First-principles data

- CoPtSi (P6_3/mmc): SevenNet-l3i5 (machine-learned potential) (remark: without LO-TO splitting) highest phonon wavenumber at q = 0 (without LO–TO splitting) 369 cm^-1
- CuAu-ordered InGaP2 (P-4m2), -2.4% biaxial strain in the (001) plane: GGA-PBEsol minimum optical phonon frequency ω_min at the Γ point (imaginary modes negative) 74.37 cm^-1
- Ba2OsCoO6 (Fm-3m): MACE-MPA-0 (machine-learned potential) (remark: not the ground state) bulk elastic modulus 105 GPa
- MnCoN2 (I-42d): RPA@r2SCAN formation energy from the elements 0.02 eV per atom
- InSH (Pm): r2SCAN+D3(BJ) electron effective mass m* 0.33 m₀
- AgC2N3 (Pnma), +3% biaxial strain in the (001) plane, other dimensions held: r²SCAN strain energy 1.678 meV/atom, mean in-plane stress (negative in compression) 1.023 GPa
- 15R-SiC: r²SCAN unit-cell parameter a 3.077 angstrom, c lattice constant 37.77 angstrom, mass per unit volume 3.225 g cm⁻³, mean nearest-neighbour distance 1.884 angstrom, min. C–1NN distance 1.883 angstrom, largest C–ligand distance in the first coordination shell 1.894 angstrom; vs measured: a = 3.08, c = 37.7 Å (15-layer polytype), density 3.21 g/cm³ (15R)
- Na2PdBr6 (R-3): HSE06+D3(BJ) formation energy from the elements -1.12 eV per atom
- B5PAs4 (R3m): GGA-PBEsol calculated minimum direct band gap 2.506 eV
- SrBiO3 (P2_1/c), +3% biaxial strain in the (010) plane, other dimensions held: PET-OMAD-S (machine-learned potential) strain energy 20.40 meV/atom, mean in-plane stress (negative in compression) 6.646 GPa
- SrPb2SnTe4 (P4/mmm), +1.5% shear strain between [110] and [001]: HLE17 calculated energy band gap 1.30 eV
- Hf6HgBi2 (P-62m): HSE calculated energy band gap 0.00 eV